Calculated properties

Compound	Space group	Method	Remark	Result	observed
FeO8P2Sr	#2	DFT-HSE06	-	theoretical band gap 1.34 eV	-
CuGa2Ta	#123	DFT-r2SCAN	-	minimum Cu–Ga interatomic distance 2.72 Å; minimum Ta–Ga interatomic distance 2.72 Å	-
RhCu	Pmmn	DFT-r2SCAN	-	partial DOS of Rh 4d states at EF per eV and Rh atom 1.56; partial DOS of Cu 3d states at EF per eV and Cu atom 0.35	-
CaCdCl2O2Pb	#8	DFT-r2SCAN	-	ΔE_hull 20 meV/atom; cohesive energy 3.95 eV atom⁻¹; theoretical density 5.27 g cm⁻³; formation energy per atom including spin-orbit coupling -1.875 eV atom⁻¹	-
CuMgRh2	#12	DFT-r2SCAN	-	average volume per atom 13.8 Å^3/atom	-
CuGa5Ni6	#65	DFT-r2SCAN	metallic, and in good metals electrons carry most of the heat	K/G 4.45; vl 5.06 km s⁻¹; vt 2.10 km s⁻¹; Debye-averaged speed of sound 2.38 km s⁻¹; T_Debye 311 K; minimum lattice contribution to the thermal conductivity 1.0 W/m-K	-
tetragonal BiBrO	-	r²SCAN+rVV10 shifted to the HSE06 gap	-	ordinary-ray index of refraction at a wavelength of 589 nm 2.63; refractive index at 589 nm for light polarized along c 2.40	BiBrO (layered BiBrO, P4/nmm): refractive index = 2.2 (nanostructure, at 1550 nm, in the basal plane, spectral ellipsometry)
Ba3GaN3	#176	r²SCAN shifted to the HSE06 gap	-	ordinary-ray index of refraction at a wavelength of 589 nm 3.24; refractive index at 589 nm for light polarized along c 2.39	-
Y3Zn2Ge4	C2/m	DFT-r2SCAN	-	spectral reflectance R(λ) at 450 nm 51 %; spectral reflectance R(λ) at 550 nm 52 %; spectral reflectance R(λ) at 633 nm 52 %; spectral reflectance R(λ) at 650 nm 52 %	-
(C10H6)(C8H4N2)	#2	r²SCAN+rVV10 shifted to the HSE06 gap	-	n (λ = 589 nm, E at 35° to a) 1.54; index of refraction at 589 nm along a principal axis tilted 52° from b 1.82; 589 nm refractive index for polarization 30° off the c-axis 2.49	-
CaC8O4F4·4H2O	#11	r²SCAN+rVV10	-	electron effective mass me* along the a direction 3.3 m_0; electron m* (∥ b) 8.7 m_0	-
GeLa4P2S	#10	r²SCAN+rVV10	-	ratio of absorption cross-section to particle volume for a small sphere suspended in water at wavelengths of 400 to 700 nm 14 μm²/μm³; ratio of absorption cross-section to particle volume for a small sphere suspended in water at wavelengths of 700 to 1350 nm 8.4 μm²/μm³	-